DFT results

| crystal | symmetry | system | theory | remark | highest phonon wavenumber at q = 0 (without LO–TO splitting) [1/cm] | lab value |
|---|---|---|---|---|---|---|
| SnSe | - | sheet, +1.2% biaxial strain in its plane | DFT (r2SCAN) | without LO-TO splitting | 208 | - |
| Br3 Cd2 Ge2 N3 | R3 | - | SevenNet-0 (machine-learned potential) | without LO-TO splitting | 646 | - |
| Ag3 Cu3 Sn2 | R3m | - | PET-OMat-S (machine-learned potential) | without LO-TO splitting | 158 | - |
| B2 Mo1 V1 | I4<sub>1</sub>md | - | MACE-MPA-0 (machine-learned potential) | without LO-TO splitting | 631 | - |
| C1 Ti1 W1 | P3m1 | - | PET-OMAD-S (machine-learned potential) | without LO-TO splitting | 681 | - |
| Cr1 Mo1 O6 | Pmm2 | - | SevenNet-l3i5 (machine-learned potential) | doubtful: it relaxed to a cell whose proportions differ from the given one's by over 8%; without LO-TO splitting | 1075 | - |
| RbKPtI6 | F-43m | - | MACE-MPA-0 (machine-learned potential) | without LO-TO splitting | 174 | - |
| wolframite-type scandium tantalate | - | under biaxial strain of -1.5% in the (001) plane | PET-MAD-S 1.6+D3(BJ) (machine-learned potential) | without LO-TO splitting | 829 | - |
| TaTiSi2 | Cmmm | -3% biaxial strain in the (001) plane | PET-OMat-S (machine-learned potential) | without LO-TO splitting | 379 | - |
| C1 Ge1 Sn2 | P-4m2 | - | DFT (LDA) | without LO-TO splitting | 494 | - |
| B2 RuAl | Pm-3m | - | BLYP | without LO-TO splitting | 273 | - |
| Co3 S1 Se1 Si2 | R3m | - | PET-OMat-S (machine-learned potential) | without LO-TO splitting | 469 | - |
| alpha-quartz silica | P3<sub>1</sub>21 | at 20 GPa | Vashishta (force field) | without LO-TO splitting | 816 | SiO2 (P3221) at ambient pressure: highest zone-centre phonon 1157 cm⁻¹ (1.5 K, infrared reflectivity fit) |
| hcp ruthenium | - | +2.25% (0001) biaxial strain, out-of-plane dimension fixed | DFT (r2SCAN) | without LO-TO splitting | 245 | - |
| Ge1 Si4 Sn1 | P3m1 | +0.75% [1-100] uniaxial strain | MACE-MPA-0 (machine-learned potential) | without LO-TO splitting | 395 | - |
| 3R-MoSSe | R3m | +2% [11-20] uniaxial strain | SevenNet-l3i5+D3(BJ) (machine-learned potential) | without LO-TO splitting | 414 | MoSSe (Janus 2H-type monolayer, P3m1): highest zone-centre phonon 441 cm⁻¹ (monolayer, 298 K, Raman) |
| Ti2SnCN2 | P3m1 | - | MACE-MPA-0 (machine-learned potential) | without LO-TO splitting | 527 | - |
| 1T-Li<sub>2</sub>MnO<sub>2</sub> | - | +1.5% [0001] uniaxial strain | rigid-ion Morse (force field) | without LO-TO splitting | 627 | - |
| rock salt lanthanum antimonide | - | under biaxial strain of +2% in the (001) plane | vdW-DF2 | without LO-TO splitting | 102 | - |
| C2 K2 Pt1 | P-3m1 | +4.5% (11-20) biaxial strain, out-of-plane dimension fixed | DFT-PBEsol | without LO-TO splitting | 1682 | unstrained C2 K2 Pt1 (P-3m1): highest zone-centre phonon 1840 cm⁻¹ (powder, Raman) |
| Ga1 In1 Se2 | P-3m1 | - | PBE+D3(BJ) | without LO-TO splitting | 264 | - |
| cubic rubidium zinc fluoride | - | - | DFT-PBE | without LO-TO splitting | 344 | - |
| W2IrPt | Pmm2 | - | DFT-PBEsol | without LO-TO splitting | 192 | - |
| Hf1 Mg4 O8 Ti1 | P222<sub>1</sub> | - | SevenNet-0 (machine-learned potential) | without LO-TO splitting | 683 | - |
| hexagonal close-packed rhodium | - | - | MACE-MPA-0 (machine-learned potential) | without LO-TO splitting | 222 | - |
| N2 Ti1 W1 | Pmm2 | - | SevenNet-l3i5 (machine-learned potential) | without LO-TO splitting | 593 | - |
| HfTe2 | P-3m1 | - | PBE+D3(BJ) | without LO-TO splitting | 185 | - |
| Ga2AlPAs2 | P3m1 | +2.4% uniaxial strain along [0001] | DFT-PBE | without LO-TO splitting | 395 | - |
| Mo1 Si6 W2 | C222 | under biaxial strain of +1% in the (001) plane | PET-OMAD-S (machine-learned potential) | without LO-TO splitting | 412 | - |
| Al2 N1 P1 | P3m1 | - | DFT (r2SCAN) | without LO-TO splitting | 753 | - |
| Bi1 O6 Pb2 Ta1 | Pmm2 | - | rVV10 | without LO-TO splitting | 776 | - |
| Ga1 H1 Sn1 Sr1 | P3m1 | - | DFT-PBE | without LO-TO splitting | 1149 | - |